compound  symmetry  case  experiment  theory  atomic volume [Å³/atom]
half-Heusler NiMnSb  F-43m  at 15 GPa  NiMnSb (F-43m) at ambient pressure: volume = 17.29 Å³/atom (diffraction)  SevenNet-0 (machine-learned potential)  15.1
CdZnAsBr  R3m, No. 160  -  -  PET-MAD-S 1.6+D3(BJ) (machine-learned potential)  28.0